B2 AlCo by PBE => volume per atom 12 Å^3/atom
NbS3SeSn (Cm) by r2SCAN+D3(BJ) => unit cell dimension a 13.42 Å, cell parameter along the b axis 3.597 Å, lattice constant c 13.14 Å
MoSSe (P-3m1), As-on-Se substitution (AsSe), sublattice concentration 1/8 by rev-vdW-DF2 => computed max. energy gap near E_F 0.410 eV, computed highest occupied to lowest unoccupied eigenvalue gap 0.000 eV; vs measured: MoSSe (P3m1): optical gap = 1.78 eV (film, 1 layer, 0 K, photoluminescence of the neutral exciton)
GeO4Sn (Pmmm) by r2SCAN => volume per atom 11 Å^3/atom
CsKS (F-43m) by HSE06@PBE => computed direct gap E_g,dir 3.625 eV
H3Mg3N (Pm-3m), Cd-on-Mg substitution (CdMg), sublattice concentration 1/12 by WC (remark: doubtful: it includes the strain energy of another functional's geometry) => energy of substitution 2.2 eV
HfO4V (Pc), (010) surface plane, 9.9 Å thick layer by PBE => average nearest-neighbor distance 1.870 Å, film thickness (nucleus to nucleus) 9.393 Å, shortest nearest-neighbor distance 1.731 Å
BCo (Pnma), (001) surface plane, 7.8 Å thick layer by PBE => vacuum work function 5.1 eV
CHfNNb (R3m) by PBE => unit cell dimension a 3.190 Å, lattice constant c 15.74 Å
GaS (P63mc), free-standing 2D crystal, 3-layer by PBE+D3(BJ) => cleavage energy 0.3 J m⁻²
Co2MoSi2V (Pmn21), (100) surface plane, 7.1 Å thick layer by LDA => average DOS within approximately ±0.2 eV of the Fermi level 1.065 states/eV per atom
CaMn2Si4O12 (C2), neutral O vacancy (site 3 of 6), 38-atom cell by HSE06 => total magnetic moment per cell 16 μ_B, largest on-site spin moment 3.876 μ_B
BN, Ge-on-N substitution (GeN) in a sheet, sublattice concentration 1/16 by PBEsol+D3(BJ) => ionization potential 5.3 eV
ilmenite O3SnZn, (0001) surface plane, 14.3 Å thick layer by PBE+D3(BJ) (remark: doubtful: it includes the strain energy of another functional's geometry) => surface energy γ 0.7 J m⁻²
chalcopyrite AgGaS2 (I-42d), (110) surface plane, 8.0 Å thick layer by PBEsol => conduction band minimum below the vacuum level 4.3 eV
CoFe (P21/m), (010) surface plane, 8.0 Å thick layer by PBE => net spin moment 2.3 μB per atom
GeSi (Imm2), neutral vacant Si site (VSi), -1% biaxial strain in the (001) plane (tetragonal {100}), 32-atom supercell, Si-rich conditions by LDA => E_f 2.6 eV
TiV3O8 (P2/m), P substituting for O (site 3 of 4), 6.25% P by PBE => average DOS within approximately ±0.4 eV of the Fermi level 0.457 states/eV per atom, spin polarisation near the Fermi level 91.46 %, total magnetic moment per cell 11 μ_B, largest on-site spin moment 1.663 μ_B
Hg2Zn3S4Se (Cm), neutral Se-on-S antisite (next to 1 Hg and 3 Zn), 30-atom cell by r2SCAN => computed max. energy gap near E_F 0.709 eV, computed highest occupied to lowest unoccupied eigenvalue gap 0.709 eV
GeSn (P63mc), Al-on-Sn substitution (AlSn), sublattice concentration 1/18 by MACE-MPA-0 (machine-learned potential) => energy of substitution 0.1 eV
Al3GaO8Pb2 (P1) by SevenNet-l3i5 (machine-learned potential) => formation energy per atom -2.3 eV/atom
Al3BP4 (Cm), (010) surface plane, 5.6 Å thick layer by PBE0@PBE => computed energy gap 2.1 eV
B12Zr (Fm-3m), (001) surface plane, 7.4 Å thick layer by PBEsol => average nearest-neighbor distance 1.741 Å, film thickness (nucleus to nucleus) 6.079 Å, shortest nearest-neighbor distance 1.645 Å
Sb2SnTe4 (R-3m), free-standing 2D crystal, 2-layer by optB88-vdW => conduction band minimum below the vacuum level 4.6 eV